monoclinic GeSe₂ (C2/m), Te incorporated on the Se sublattice, 1 of 24 replaced | rVV10 | computed max. energy gap near EF: 0.322 eV | computed energy gap between occupied and unoccupied states: 0.322 eV; vs measured: undoped GeSe2 (amorphous): optical gap 2.24 eV (298 K, approximate)
Ruddlesden-Popper O₄Sr₂Ti, Pb incorporated on the Ti sublattice, 1 of 5 replaced | DFT-r2SCAN | computed max. energy gap near EF: 2.908 eV | computed energy gap between occupied and unoccupied states: 2.908 eV; vs measured: undoped O4Sr2Ti (K2MgF4-type layered perovskite, I4/mmm): band gap 3.46 eV (powder, diffuse reflectance spectroscopy)